Task: estimate the DFT (LDA) result for NiCo2Li3O6 (C2/m, #12) (under biaxial strain of -0.8% in the (001) plane).
Answer: near-Fermi-level density of states (DOS, window half-width ≈ 0.4 eV) 0.458 states/eV per atom, spin polarisation in the vicinity of the Fermi level 35.35 % and largest atomic spin magnetic moment 0.808 μB

Q: What does DFT-PBE give for a sheet of AlIn4GaTe3Se3 (-0.75% biaxial strain in its plane) (remark: doubtful)?
A: The E_vac − E_CBM is 3.85 eV.

Q: What does DFT-PBEsol give for InMnBr3 (R3m) (remark: not the ground state)?
A: The magnetic moment is 1.00 Bohr magnetons per atom.

Task: estimate the DFT-r2SCAN result for B2 AgMg (Pm-3m, #221).
Answer: near-Fermi-level density of states (DOS, window half-width ≈ 0.2 eV) 0.269 states/eV per atom, average band velocity magnitude at E_F 13.27 10⁵ m/s, polycrystalline shear modulus in the Voigt-Reuss-Hill approximation 32.74 GPa, E_Hill 85.21 GPa, single-crystal elastic constant C11 91.31 GPa and single-crystal elastic constant C12 61.46 GPa
As measured, it has a C11 of 84 GPa (B2, single crystal, 298 K) and a C12 of 56.4 GPa (at 300 K, by ultrasonic pulse-echo, on a single crystal).